Within PBE0, CsLu7Se11 in Cmce (on the r2SCAN+rVV10 structure) is found to have a calculated smallest direct gap of 3.03 eV.
Within r2SCAN, As1 I1 Se1 in P2<sub>1</sub>/c is found to have an enthalpy of formation of -0.18 eV atom⁻¹.
Within HSE06, Na2 O11 Ta4 in R-3c is found to have a unit cell dimension a of 6.197 Å and a c-axis length of 36.630 Å. In experiments on it, a = 6.198 Å (natrotantite).
B12 H10 O24 Zn1 in P2<sub>1</sub>/c was studied in SCAN, where its unit cell dimension a equals 11.457 Å, its unit cell dimension b equals 8.549 Å, its c-axis length equals 8.639 Å and its β equals 102.31 deg.
paraelectric SbSI in Pnma was studied in revPBE (remark: it relaxed far from the starting structure), where its clamped-ion dielectric permittivity ε(∞) equals 4.41. Experimentally, SbSI (phase not stated) has an electronic permittivity of 10 (along c, 295 K).
ε-FeSi in P213 was studied in r2SCAN, where its mean atomic volume equals 10.6 Å3/atom.
Within HSEsol, NaYbS2 in R-3m is found to have a site-resolved spin magnetic moment of Yb of 0.97 μB.
Within optB86b-vdW, YNiSi3 in Cmmm is found to have an enthalpy of formation of -0.72 eV atom⁻¹.
MnB4 in P21/c was studied in LAK, where its enthalpy of formation equals -0.10 eV atom⁻¹.
Within r2SCAN+U, Cr1 F2 in P2<sub>1</sub>/c is found to have a net magnetic moment μ of 1.33 Bohr magnetons per atom.
Ba1 In2 La2 S7 in Pbam was studied in MS2, where its enthalpy of formation equals -1.68 eV atom⁻¹.
Within optB86b-vdW, hexagonal InGaO<sub>3</sub> in P6<sub>3</sub>/mmc is found to have a mean atomic volume of 11.8 Å3/atom. As measured, InGaO3 (P63/mmc) has a volume of 11.42 Å³/atom (diffraction).
ordered In<sub>0.5</sub>Al<sub>0.5</sub>P in I-42d was studied in r2SCANh, where its calculated smallest direct gap equals 2.45 eV. In the lab, In0.5Al0.5P (alloy, F-43m) shows a smallest direct gap of 2.69 eV (film, 5 K).
Within r2SCAN, rock-salt TiN in Fm-3m is found to have a mean atomic volume of 9.5 Å3/atom. Experiment gives TiN (Fm-3m) a volume of 9.51 Å³/atom (diffraction).
Within BEEF-vdW, Fe2 Ga1 Mn1 in Fm-3m (remark: in its own antiferromagnetic order) is found to have a net magnetic moment μ of 0.00 Bohr magnetons per atom.
Al20 La1 Ti2 in Fd-3m was studied in optB86b-vdW, where its unit cell dimension a equals 14.715 Å. Experiment gives it a = 14.771 Å (298 K, diffraction).
rock-salt GdN was studied in r2SCAN0, where its unit cell dimension a equals 4.978 Å. In experiments on GdN (Fm-3m), a = 4.98 Å (rocksalt).
ZrO2 in P42/nmc was studied in r2SCAN, where its mean atomic volume equals 11.3 Å3/atom. In the lab, it shows a volume of 11.13 Å³/atom (diffraction).
Within rev-vdW-DF2, Se5 Sn1 Sr2 in P2<sub>1</sub>2<sub>1</sub>2 is found to have a unit cell dimension a of 12.144 Å, a unit cell dimension b of 16.544 Å and a c-axis length of 8.592 Å. Experiment gives it a = 12.028, b = 16.541, c = 8.611 Å (293 K, diffraction, on the paper's own axes).
Within G0W0 and the Wannier-Mott model, for the lowest exciton, which may be dark or indirect, Cl1 Tl1 in Pm-3m (on the r2SCAN+rVV10 structure) (remark: with the binding by the Wannier–Mott model) is found to have a calculated optical band gap energy of 3.56 eV. Measurements on it find a band gap of 3.2 eV (cubic).
Within revTPSS, N2 O6 Sr1 in Pa-3 is found to have a mean atomic volume of 13.4 Å3/atom. Experimentally, it has a volume of 13.09 Å³/atom (diffraction).
Within r2SCAN0, double perovskite La<sub>2</sub>MgTiO<sub>6</sub> is found to have an enthalpy of formation of -3.65 eV atom⁻¹.
Within r2SCAN+D3, orthoferrite YbFeO3 in Pnma is found to have a unit cell dimension a of 5.551 Å, a unit cell dimension b of 7.511 Å and a c-axis length of 5.205 Å. When it is measured, a = 5.557, b = 7.57, c = 5.233 Å (diffraction, on the paper's own axes).
Within HSE06+D3, K2O2 in Cmce is found to have a unit cell dimension a of 6.630 Å, a unit cell dimension b of 6.858 Å and a c-axis length of 6.344 Å. Experimentally, it has a = 6.736, b = 7.001, c = 6.479 Å (diffraction, on the paper's own axes).